Computed values

cubic trinickel silicide (space group Pm-3m, no. 221) (under biaxial strain of +2% in the (110) plane) was studied in HSE06, where its volume equals 11 Å³/atom. Within HSE06, tetragonal GaAl4As2Sb3 (space group I-4m2, no. 119) (under biaxial strain of -0.5% in the (001) plane) is found to have a volume of 27 Å³/atom. Within PET-OMat-S (machine-learned potential), UIr2Si2 (space group P4/nmm) (remark: not the ground state) is found to have a volume of 17 Å³/atom. When it is measured, the volume is 16.25 Å³/atom (diffraction). Within GGA-PBEsol, cubic ZrMo2Mn (space group F-43m, no. 216) is found to have a volume of 15 Å³/atom. tetragonal MoPd7 (space group I4/mmm, no. 139) was studied in GGA-PBEsol, where its volume equals 15 Å³/atom. tetragonal PuOs2Ge2 (space group I4/mmm, no. 139) was studied in GGA-PBEsol, where its volume equals 17 Å³/atom. rhombohedral Mn3GaVSe8 (space group R3m, no. 160) was studied in PET-OMat-S (machine-learned potential), where its volume equals 20 Å³/atom. tetragonal Y2NiZn (space group P4/mmm, no. 123) was studied in r²SCAN, where its volume equals 21 Å³/atom. Within r²SCAN, cubic double perovskite strontium aluminum tantalate (under biaxial strain of +1.5% in the (110) plane) is found to have a volume of 12 Å³/atom. Within PET-OMat-S (machine-learned potential), orthorhombic CrNi5 (space group Cmmm, no. 65) is found to have a volume of 11 Å³/atom. Within PET-OMat-S (machine-learned potential), hexagonal uranium disilicide (under biaxial strain of +3% in the (10-10) plane) is found to have a volume of 18 Å³/atom. Experiment gives unstrained USi2 (P6/mmm) a volume of 20.08 Å³/atom (diffraction). Within HSE06, hexagonal molybdenum mononitride (space group P63/mmc, no. 194) is found to have a volume of 10 Å³/atom. In experiments on MoN (P63mc), the volume is 10.01 Å³/atom (diffraction).